compound  space group  method  E_form [eV per atom]  experimental value
TlCl  Pm-3m  r2SCAN meta-GGA  -1.18  formation enthalpy -204.1 kJ/mol, or -1.058 eV/atom (298 K)
TlHgCl3  Pnma  optB86b-vdW  -0.94  -
orthorhombic nickel niobium oxide (NiNb2O6)  Pbcn  DFT-LDA  -2.52  -
mixed-valence perovskite CsAuI3  -  HSE06 hybrid DFT  -0.81  -
cubic Li2S  -  PET-MAD (a learned potential that was trained on r²SCAN), at its own relaxed structure and not DFT's  -1.51  formation enthalpy -106.7 kcal/mol, or -1.542 eV/atom (298 K)
pyrite-type RhSe2  Pa-3  BLYP  -0.30  -
orthorhombic palladium silicide (Pd3Si)  Pnma  vdW-DF3-opt2  -0.59  formation enthalpy -252.3 kJ/mol
xenotime YPO4  I41/amd  optB86b-vdW  -3.19  -
CaC2-type BaO2  -  PBE0  -1.94  formation enthalpy -634.2 kJ/mol (298 K, Kubaschewski thermochemical tables)
parawollastonite-type CdSiO3  -  vdW-DF3-opt2  -2.26  formation enthalpy -1189 kJ/mol (monoclinic, 298 K)
cubic europium titanium oxide (EuTiO3)  Pm-3m  vdW-DF-cx  -3.34  -
Lu5Sn3  P63/mcm  MACE-MPA-0 (a learned potential that was trained on PBE), at its own relaxed structure and not DFT's  -0.68  -
TiOBr  Pmmn  rVV10  -2.22  -
monoclinic rubidium lead chloride (RbPb2Cl5)  P21/c  r²SCAN, corrected for spin-orbit coupling  -1.56  -
anatase TiO2  -  r²SCAN+D3  -3.33  formation enthalpy -939.7 kJ/mol (anatase, 298 K)
vacancy-ordered double perovskite Cs2TeBr6  -  DFT (PBE)  -1.11  -